First-principles data

1. Ag2SnCl6 (silver tin chloride) [Fm-3m, No. 225], cell parameters taken from K2SnCl6: HSE06@PBE calculated smallest direct gap 3.161 eV
2. GaAl2P3 (gallium aluminum phosphide) [Cc, No. 9], (010) biaxial strain, ε = +3.6%: HSE06@PBE calculated smallest direct gap 2.547 eV
3. CuPt-ordered Ga0.5Al0.5As, -1.5% [0001] uniaxial strain: GGA-PBEsol calculated smallest direct gap 0.716 eV
4. ordered Si0.5Ge0.5 [R-3m, No. 166], (10-10) biaxial strain, ε = +1%: HSE06 calculated smallest direct gap 0.952 eV
5. CsAu3O2 (cesium gold oxide) [P-3m1, No. 164], (10-10) biaxial strain, ε = -2.25%: GW (G0W0@PBE) calculated smallest direct gap 3.257 eV
6. ordered In0.5Ga0.5S, sheet, biaxially strained in plane by +1%: HSE06 calculated smallest direct gap 2.966 eV
7. PbB2GeO6 [R-3, No. 148], (0001) biaxial strain, ε = -0.5%: HSE06@PBE calculated smallest direct gap 5.716 eV
8. ordered Mg0.25Zn0.75S [Cm, No. 8]: PBE+D3 calculated smallest direct gap 2.300 eV; vs experimental value: Mg0.25Zn0.75S (alloy, P63mc): band gap = 3.95 eV (film, 300 K, optical transmission)
9. ordered Mg3Sb1.5As0.5 [R-3m, No. 166], at p = 1 GPa: HSE06@PBE calculated smallest direct gap 0.837 eV
10. Ba2ZnBi2 [Ibam]: WC (remark: doubtful: the gap is so narrow that the bands may be crossed or inverted) calculated smallest direct gap 0.306 eV
11. strontium zirconate [P4mm, No. 99], at p = 5 GPa: SCAN calculated smallest direct gap 4.361 eV
12. GeBi2Sb2I2 [R-3m, No. 166]: LDA calculated smallest direct gap 0.337 eV
13. ordered Hf0.5Zr0.5O2 [P-4m2, No. 115], +1.2% [001] uniaxial strain: GGA-PBEsol calculated smallest direct gap 4.344 eV
14. MgCdS2 [R3m], +2% biaxial strain in the (0001) plane: RPBE calculated smallest direct gap 1.937 eV
15. Zn4SSe3 [P-6m2]: GGA-PBEsol calculated smallest direct gap 0.280 eV
16. In2GaAlAs4 [Pmm2], +3.6% shear strain between [100] and [001]: GGA-PBEsol (remark: doubtful: the gap is so narrow that the bands may be crossed or inverted) calculated smallest direct gap 0.109 eV